Simulation summary

ordered W<sub>0.5</sub>Mo<sub>0.5</sub>Co (Cmmm) / vdW-DF2 (remark: without LO-TO splitting) / maximum zone-center phonon frequency (no LO-TO splitting): 232 cm⁻¹
ordered AlP<sub>0.625</sub>Sb<sub>0.375</sub> (Pm) / HSE06 (remark: without LO-TO splitting) / maximum zone-center phonon frequency (no LO-TO splitting): 452 cm⁻¹
RuBr3 (C2/m) / rVV10 (remark: without LO-TO splitting) / maximum zone-center phonon frequency (no LO-TO splitting): 222 cm⁻¹
SrNiZnAl<sub>2</sub> (I4mm), at the lattice parameters of SrPtZnAl<sub>2</sub> / PBEsol (remark: without LO-TO splitting) / maximum zone-center phonon frequency (no LO-TO splitting): 274 cm⁻¹
SrAg2GaZn (Imm2) / PBEsol (remark: without LO-TO splitting) / maximum zone-center phonon frequency (no LO-TO splitting): 197 cm⁻¹
Ti<sub>2</sub>SiGeO<sub>8</sub> (I-4m2), at the lattice parameters of Hf<sub>2</sub>SiGeO<sub>8</sub> / SevenNet-0 (machine-learned potential) (remark: without LO-TO splitting) / maximum zone-center phonon frequency (no LO-TO splitting): 846 cm⁻¹
Hf<sub>2</sub>InC (R3m) / PET-OMAD-S (machine-learned potential) (remark: without LO-TO splitting) / maximum zone-center phonon frequency (no LO-TO splitting): 601 cm⁻¹
MnNbVO<sub>6</sub> (P1) / SevenNet-l3i5 (machine-learned potential) (remark: without LO-TO splitting) / maximum zone-center phonon frequency (no LO-TO splitting): 906 cm⁻¹
Ba<sub>2</sub>SrAu (Amm2) / PBEsol (remark: without LO-TO splitting) / maximum zone-center phonon frequency (no LO-TO splitting): 97 cm⁻¹
CrW<sub>2</sub> (C2/m) / HSE06 (remark: without LO-TO splitting) / maximum zone-center phonon frequency (no LO-TO splitting): 312 cm⁻¹
ordered Mg<sub>0.5</sub>Zn<sub>0.5</sub>Te (I-42d), +1% (110) biaxial strain / HSEsol+SOC (remark: without LO-TO splitting) / maximum zone-center phonon frequency (no LO-TO splitting): 260 cm⁻¹
CsScCdI<sub>6</sub> (P312) / PBEsol (remark: without LO-TO splitting) / maximum zone-center phonon frequency (no LO-TO splitting): 219 cm⁻¹
ordered PbSe<sub>0.8</sub>Te<sub>0.2</sub> (R-3m), under biaxial strain of +2% in the (0001) plane, other dimensions fixed / r2SCAN (remark: without LO-TO splitting) / maximum zone-center phonon frequency (no LO-TO splitting): 139 cm⁻¹
Cd<sub>3</sub>In<sub>3</sub>P<sub>3</sub>Se<sub>2</sub>S (Cm), under 1.5 GPa / HSE06 (remark: without LO-TO splitting) / maximum zone-center phonon frequency (no LO-TO splitting): 356 cm⁻¹
SnGeS3 (R-3) / rVV10 (remark: without LO-TO splitting) / maximum zone-center phonon frequency (no LO-TO splitting): 283 cm⁻¹; vs measured: SnGeS3 (P21/c): highest zone-centre phonon 432 cm⁻¹ (single crystal, 4.2 K, unpolarised Raman scattering)
MgPtCuSn (F-43m) / optPBE-vdW (remark: without LO-TO splitting) / maximum zone-center phonon frequency (no LO-TO splitting): 230 cm⁻¹